{"compound": "ZrTaAlC", "space_group": "#187", "method": "WC", "computed energy band gap [eV]": 0.00}
{"compound": "AlNbO4", "space_group": "#15", "method": "PBEsol", "remark": "doubtful", "electron effective mass [mₑ]": 1.73}
{"compound": "NaAg3ZrS4", "space_group": "P-43m", "method": "r2SCAN", "lowest zone-centre optic mode frequency (negative when imaginary) [cm⁻¹]": 37.47, "mean high-frequency relative permittivity": 4.760, "direction-averaged n(0)": 2.182, "double refraction (ne − no)": 0.000}
{"compound": "α-TeO2", "experimental value": "electronic permittivity = 5.38 (alpha, tetragonal paratellurite, single crystal, along c, 300 K, FT-IR reflectance), refractive index = 2.35, size of the birefringence = 0.16 (paratellurite, single crystal, at 589 nm)", "method": "AM05", "mean high-frequency relative permittivity": 5.426, "direction-averaged n(0)": 2.329, "double refraction (ne − no)": 0.162}